calcium trisulfide (CaS3) (space group Aea2) / DFT (PBEsol) / theoretical energy gap 0.7 eV
ordered Mg0.5Hg0.5Se (space group I-42d) / DFT (r2SCAN) / theoretical energy gap 1.2 eV
Cd5S4Se (space group Imm2) / RS-DDH / theoretical energy gap 2.0 eV
copper indium aluminum selenide (Cu2InAlSe4) (space group I-42m) / evGW@r²SCAN / theoretical energy gap 0.9 eV
LiInO2 (space group I41/amd) / DFT (PBEsol) / theoretical energy gap 1.9 eV [lab value: band gap 4.0 eV (tetragonal, powder, UV-vis diffuse reflectance)]
LaNiZnAl (space group R3m) / HSE12+SOC / theoretical energy gap 0.0 eV
Ga5AlN5As (space group P3m1) / MN12-SX / theoretical energy gap 0.0 eV
NbMo5W2 (space group P-4m2) / hybrid DFT (HSE06) / theoretical energy gap 0.0 eV
BeCd3Se2Te2 (space group Pmm2) / HSE12s / theoretical energy gap 1.6 eV
hexagonal Pd2Ge (space group P-62m), -1% biaxial strain in the (0001) plane / DFT (r2SCAN) / theoretical energy gap 0.0 eV
B2PAs (space group P-4m2), -1.2% uniaxial strain along [100] / GFN1-xTB (tight binding) / theoretical energy gap 1.5 eV
magnesium lanthanum indium nitride (MgLa2InN) (space group P4/mmm) / hybrid DFT (HSE06) / theoretical energy gap 0.0 eV
Ga2AlPAs2 (space group I-4m2), +1.6% biaxial strain in the (001) plane, other dimensions held / hybrid DFT (HSE06) / theoretical energy gap 1.9 eV
cesium rubidium tin oxide (CsRbSn2O3) (space group R-3m), at 4.5 GPa / hybrid DFT (HSE06) / theoretical energy gap 1.3 eV
LaW2SiGeC (space group P4mm) / hybrid DFT (HSE06) / theoretical energy gap 0.0 eV
MgCo2Al3 (space group P4/mmm) / hybrid DFT (HSE06) / theoretical energy gap 0.0 eV
Tl2GeSeTe (space group P21/m) / DFT-LDA / theoretical energy gap 0.5 eV
In2Ga4PAs5 (space group Pmm2) / B3LYP / theoretical energy gap 0.8 eV
rubidium lutetium indium iodide (Rb2LuInI6) (space group Fm-3m) / hybrid DFT (HSE06) / theoretical energy gap 3.1 eV
ordered ScP0.8As0.2 (space group Immm) / DFT (r2SCAN) / theoretical energy gap 0.0 eV
Al3Ga2Sb2As3 (space group Cm) / HISS / theoretical energy gap 1.7 eV
HfTiZr2S2Se6 (space group P1) / HSE06+D3(BJ) / theoretical energy gap 0.9 eV
potassium gold chloride (K2AuCl4) (space group P4/mmm) / HSEsol (remark: doubtful: a missing or small moment may come from starting with too little spin, or none) / theoretical energy gap 0.0 eV
HgMn3S2Te2 (space group R3m) / DFT-LDA (remark: not the ground state) / theoretical energy gap 0.0 eV
Mg2Hf2AsP3 (space group Pm), at 6 GPa / hybrid DFT (HSE06) / theoretical energy gap 0.0 eV
ZrNi2Ag3 intermetallic (space group P6/mmm), on the lattice of ZrNi2Zn3 / DFT (r2SCAN) / theoretical energy gap 0.0 eV
beta-gallium sesquioxide (space group C2/m), -1.2% biaxial strain in the (100) plane / B3PW91 / theoretical energy gap 4.5 eV [lab value: unstrained Ga2O3 (C2/m): band gap 4.8 eV]
hafnium titanium sulfide (Hf5TiS6) (space group P-62m), +1% biaxial strain in the (0001) plane / hybrid DFT (HSE06) / theoretical energy gap 0.0 eV
Ca4OS3 (space group Pmn21) / DFT-LDA / theoretical energy gap 2.7 eV
SrCaAlGa (space group F-43m) / DFT (r2SCAN) / theoretical energy gap 0.0 eV
lead mercury tin sulfide (Pb3HgSnS5) (space group R3m) / hybrid DFT (HSE06) / theoretical energy gap 0.7 eV
calcium palladium silicide (Ca2Pd3Si) (space group R-3m), -1% biaxial strain in the (11-20) plane / optPBE-vdW / theoretical energy gap 0.0 eV